Calculated properties

Formula & Space group & System & Theory & Remark & Result & measured \\
\hline
titanium iridium boride (Ti$_{2}$Ir$_{6}$B) & Fm-3m & neutral vacant Ir site, 36-atom supercell, referenced to the pure elements & HSE06 & doubtful: it includes the strain energy of another functional's geometry & defect formation energy 2.54 eV & - \\
Ta$_{5}$BGe$_{3}$ & P6$_{3}$/mcm & neutral C interstitial, periodic cell with 36 atoms & PBEsol & - & electronic DOS in a window of about ±0.4 eV centered on the Fermi energy 0.409 states/eV per atom & - \\
K2YO6I & Fm-3m & (110) surface, 8.7 Å film & PBEsol & - & ionization energy 5.47 eV & - \\
ordered Hf$_{0.5}$Zr$_{0.5}$NbSn & I4mm & (100) surface plane, 6.0 Å thick film & HSE06 & - & E$_{vac}$ − E$_{F}$ 4.18 eV & - \\
Ca-Ti-Ga compound CaTi$_{2}$Ga$_{4}$ & I4/mmm & (100) surface plane, 10.2 Å thick film & HSE06 & doubtful: it includes the strain energy of another functional's geometry & specific surface energy 1.49 J/m^2 & - \\
Ca-In-Bi compound CaIn$_{3}$Bi$_{2}$ & C2/c & - & PBEsol & - & lowest q = 0 optical phonon frequency ν$_{opt}$ (minus sign if imaginary) 18.07 cm^-1 & - \\
niobium molybdenum silicide (Nb$_{2}$Mo$_{3}$Si$_{10}$) & Fmmm & (010) surface plane, 8.0 Å thick film & HSE06 & - & calculated energy band gap 0.00 eV & - \\
Ca$_{4}$PBr$_{5}$ & C2/m & - & MACE-MPA-0 (machine-learned potential) & without LO-TO splitting & highest Γ-point phonon frequency 263 cm^-1 & - \\
cesium yttrium manganese bromide (CsYMnBr$_{6}$) & P312 & (11-20) surface plane, 10.5 Å thick film & HISS & - & ionization energy 7.62 eV & - \\
palladium gold silicide (Pd$_{2}$AuSi$_{4}$) & R-3m & neutral Si on the Au site, 28-atom supercell, referenced to the pure elements & vdW-DF2 & doubtful: it includes the strain energy of another functional's geometry & defect formation energy 0.53 eV & - \\
D019 Fe3Ga & P63/mmc & - & HSE06 & - & electronic DOS in a window of about ±0.4 eV centered on the Fermi energy 0.370 states/eV per atom; spin polarisation in the vicinity of the Fermi level -33.02 %; maximum spin magnetic moment on a single atom 3.095 Bohr magnetons & Fe3Ga (Fm-3m): ordered moment = 2.5 μB (for Fe) \\
magnesium cadmium oxide (MgCd$_{2}$O$_{3}$) & Cc & - & r2SCAN+rVV10 & - & calculated E$_{g}$ (direct) 1.002 eV & - \\
Y-Pd-Zn compound YPd$_{4}$Zn$_{8}$ & C2/m & neutral vacant Zn site (12-fold site), 26-atom supercell, referenced to the pure elements & r2SCAN & - & defect formation energy 1.36 eV & - \\
Ga3SeS2 & Cm & sheet, 2 layers & r2SCAN+D3(BJ) & doubtful & ionization energy 5.77 eV & - \\
Mg-Pd-Ag compound MgPd$_{6}$Ag$_{5}$ & Cmmm & (010) surface plane, 12.0 Å thick film & PBEsol & - & specific surface energy 1.44 J/m^2 & - \\
strontium gold zinc germanide (Sr$_{2}$Au$_{4}$ZnGe$_{3}$) & P-4m2 & neutral vacant Au site (site 2 of 3), periodic cell with 30 atoms & r2SCAN+D3(BJ)-ATM & - & electronic DOS in a window of about ±0.4 eV centered on the Fermi energy 0.405 states/eV per atom & - \\
Mg-Mn-Pd compound MgMn$_{2}$Pd$_{5}$ & I4/mmm & neutral vacant Pd site (next to 2 Mg, 4 Mn and 6 Pd), 32-atom supercell, referenced to the pure elements & HSE06 & doubtful: it includes the strain energy of another functional's geometry & defect formation energy 1.84 eV & - \\
ordered Ga$_{0.75}$Al$_{0.25}$P & P3m1 & neutral vacant Ga site (site 6 of 6), 48-atom supercell, referenced to the pure elements & LDA & doubtful: it includes the strain energy of another functional's geometry & defect formation energy 4.64 eV & - \\
silver zinc aluminum fluoride (Ag$_{2}$ZnAlF$_{7}$) & Imma & Cd dopant on an Ag site (8-fold site), 1 out of 8 & HSE06 & doubtful: it includes the strain energy of another functional's geometry & substitution energy 0.13 eV & - \\
tin zinc oxide (SnZnO$_{2}$) & P-1 & neutral vacant Zn site (site 1 of 2), 32-atom supercell, referenced to the pure elements & PBEsol & - & defect formation energy 2.03 eV & - \\
Sr-Tl compound SrTl & - & (110)-oriented slab, around 8 angstroms thick, outermost strontium swapped out for lithium & r2SCAN & - & electronic DOS in a window of about ±0.2 eV centered on the Fermi energy 0.691 states/eV per atom & - \\
Sc2ZnGa & P4/mmm & Sn substituting for Ga, 1 in 8 & r2SCAN & - & unit cell dimension a 4.723 Å; unit cell dimension c 3.360 Å; average distance from the dopant site to its 8 nearest neighbors 2.971 Å; volume change per atom 1.352 % & - \\
Ca-Y-Zn compound CaYZn$_{4}$ & Immm & - & HSE06 & - & electronic DOS in a window of about ±0.4 eV centered on the Fermi energy 0.489 states/eV per atom & - \\
beryllium phosphide (BeP$_{2}$) & C2/c & Cl dopant on a P site (site 1 of 5), 1 out of 48 & PBEsol & - & substitution energy 1.34 eV & - \\
Pd3NiSe8 & C2/m & - & PBEsol & - & electronic DOS in a window of about ±0.4 eV centered on the Fermi energy 0.427 states/eV per atom & - \\
Cu-Zn-Bi compound CuZnBi & F-43m & - & PET-OMat-S (machine-learned potential) & - & mean atomic volume 20.9 Å3/atom & - \\
In4S3Se3 & Pm & sheet, 2 layers & PET-OMat-S+D3(BJ) (machine-learned potential) & - & cleavage energy 0.39 J/m^2 & - \\
BiAs$_{3}$Se$_{6}$ & P2$_{1}$/m & (100) surface plane, 21.9 Å thick film & HSE06 & - & electron affinity χ 4.69 eV & - \\
MgHgZn2Te3Se & P1 & - & vdW-DF2 & doubtful: it includes the strain energy of another functional's geometry & mixing energy relative to MgHgZn$_{2}$Te$_{4}$ and MgHgZn$_{2}$Se$_{4}$ in the I-4 structure 7.236 meV atom⁻¹ & - \\
iron palladium nickel nitride (FePdNi$_{2}$N) & P4/mmm & C dopant on a N site, 1 out of 6 & HSE06 & doubtful: it includes the strain energy of another functional's geometry & substitution energy 1.01 eV & - \\
InGa3Al3P7 & R3m & neutral P vacancy (site 3 of 7), 42-atom cell & r2SCAN+rVV10 & - & total magnetic moment per cell 1 Bohr magnetons; maximum spin magnetic moment on a single atom 0.089 Bohr magnetons & - \\
Rh-In compound Rh$_{2}$In$_{5}$ & C2/m & (110) surface plane, 11.1 Å thick film & r2SCAN & - & specific surface energy 1.06 J/m^2 & - \\